Calculated properties

[HLE17] As2S2Se (R-3m, #166): me* = 0.21 m_e
[r2SCAN+rVV10] WHfSe4 (P-3m1, #164): stiffness matrix element C44 = 16.27 GPa, Poisson's ratio (Hill) = 0.201
[GFN1-xTB (tight binding)] Ga3PAs2 (P-3m1, #164): bulk modulus B = 73 GPa
[MS-B86bl] NaTlZn2P2 (P-3m1): hole effective mass mh* harmonically averaged over directions = 0.209 m_e
[WC] Fe2SrBa3Se9 (P3m1, #156), at 3 GPa (remark: not the ground state): computed bandgap energy = 0.00 eV
[DFT-LDA] Hf2ZrGeO8 (Cm, #8) (remark: doubtful: it includes the strain energy of another functional's geometry): E_f = -3.31 eV atom⁻¹
[r2SCAN+D3(BJ)] P2TeSe8 (C2/m, #12) (remark: doubtful: it relaxed to a cell whose proportions differ from the given one's by over 8%): cell volume per atom = 29.3 A^3/atom
[r2SCAN meta-GGA] Zn4CuPt (C2/m, #12): mean density of states in a window of roughly ±0.2 eV centred on EF = 0.283 states/eV per atom, GH = 35.76 GPa, aggregate Young's modulus Y (VRH) = 98.76 GPa, Poisson's ratio (Hill) = 0.381, isotropic aggregate VP = 4.182 km/s, aggregate shear-wave velocity VS = 1.835 km/s
[PBEsol+DMFT] Mo2Ca3O7 (I4/mmm, #139), on the lattice of Ca3Mn2O7: largest local d moment surviving at long times in the paramagnet = 0.417 μB, largest instantaneous d-shell moment m_inst = 1.690 μB, quasiparticle mass enhancement = 1.403
[HSE06 hybrid DFT] Zn2BePbSe4 (P3m1, #156): me* = 0.91 m_e
[vdW-DF3-opt1] Nb2SrO6 (P-31m, #162), -2.4% biaxial strain in the (0001) plane: computed bandgap energy = 3.87 eV; vs experimental value: unstrained Nb2SrO6 (P21/c): band gap = 4.18 eV (powder, UV-vis diffuse reflectance absorption edge)
[MACE-MPA-0 (machine-learned potential)] CuCoRu2W4 (Amm2, #38), -1% uniaxial strain along [001]: energy relative to the unstrained structure = 1.173 meV/atom, stress along the uniaxial loading direction (positive for tension) = -2.655 GPa
[HSE06+D3(BJ)] LiBiO2 (P21/m): computed bandgap energy = 3.32 eV
[WC] rock salt NbC, +1.6% biaxial strain in the (110) plane, other dimensions held: mean density of states in a window of roughly ±0.2 eV centred on EF = 0.384 states/eV per atom, avg. Fermi velocity vF = 7.752 10⁵ m/s
[DFT (PBEsol)] GaRuCr (P3m1, #156) (remark: doubtful; without LO-TO splitting): highest optical phonon frequency at Γ = 272 cm⁻¹
[PET-OMat-S (machine-learned potential)] Ni3W (P63/mmc, #194): cell volume per atom = 11.9 A^3/atom
[DFT (PBEsol)] LiRbGeF6 (P312, #149): unit cell dimension a = 5.174 Å, c-axis lattice parameter = 6.000 Å, density = 3.330 g cm⁻³, average nearest-neighbor distance ⟨dNN⟩ = 1.950 Å
[DFT (PBEsol)] pseudobrookite TiSc2O5, +2.4% biaxial strain in the (001) plane, other dimensions held: energy relative to the unstrained structure = 16.74 meV/atom, average in-plane stress (tensile positive) = 8.871 GPa
[DFT (PBEsol)] AlFeRu2 (Fm-3m, #225), +0.8% biaxial strain in the (110) plane (remark: not the ground state): mean density of states in a window of roughly ±0.2 eV centred on EF = 0.727 states/eV per atom, avg. Fermi velocity vF = 3.148 10⁵ m/s, spin polarization P close to the Fermi level = 57.99 %, max. atomic spin moment ms = 2.624 μB, E_MCA (positive: easy axis, negative: easy plane) = 0.003 meV/atom, MAE density (easy axis if positive) = 0.043 MJ/m³
[SevenNet-0 (machine-learned potential)] LaCsSeTe (R3m, #160) (remark: without LO-TO splitting): highest optical phonon frequency at Γ = 132 cm⁻¹
[r2SCAN meta-GGA] PbGe2SeTe2 (I4/mmm, #139): unit cell dimension a = 4.277 Å, c-axis lattice parameter = 18.20 Å, density = 6.848 g cm⁻³, average nearest-neighbor distance ⟨dNN⟩ = 2.948 Å
[TPSS] Ir2SrB2 (Fddd, #70), +4.5% biaxial strain in the (001) plane: mean density of states in a window of roughly ±0.2 eV centred on EF = 0.253 states/eV per atom
[GAM] MnFe4Co4Ni (P4mm): mean density of states in a window of roughly ±0.2 eV centred on EF = 1.007 states/eV per atom, spin polarization P close to the Fermi level = -63.51 %, max. atomic spin moment ms = 3.057 μB
[optB86b-vdW] AgCo2Mg6 (P-3m1, #164): mean density of states in a window of roughly ±0.2 eV centred on EF = 0.708 states/eV per atom, spin polarization P close to the Fermi level = -24.30 %, max. atomic spin moment ms = 0.712 μB
[DFT (PBEsol)] InFeY (C2/m, #12), at 6 GPa: mean density of states in a window of roughly ±0.2 eV centred on EF = 0.727 states/eV per atom, spin polarization P close to the Fermi level = 21.74 %, max. atomic spin moment ms = 0.534 μB
[DFT (PBEsol)] Mg2Cu2Ga3 (C2/m): mean density of states in a window of roughly ±0.2 eV centred on EF = 0.270 states/eV per atom
[SevenNet-0 (machine-learned potential)] Fe2NiPd (P4/mmm): cell volume per atom = 12.4 A^3/atom
[PBEsol+D3] Na2HI (P4/mmm): stiffness matrix element C13 = 6.82 GPa, stiffness matrix element C33 = 46.16 GPa, stiffness matrix element C44 = 7.80 GPa, median ħω of optical transitions = 6.244 eV, Poisson's ratio (Hill) = 0.254, isotropic aggregate VP = 3.635 km/s
[SevenNet-0 (machine-learned potential)] TiScNa2O4 (P2/m, #10): cell volume per atom = 11.5 A^3/atom
[r2SCAN meta-GGA] NiPt2Co3Fe2 (Pmm2, #25): E_f = -0.15 eV atom⁻¹
[DFT (PBEsol)] SnHfSi2O8 (I-4m2, #119): computed bandgap energy = 2.87 eV
[SevenNet-l3i5 (machine-learned potential)] Pt4MoNb5 (P4/mmm, #123): E_f = -0.46 eV atom⁻¹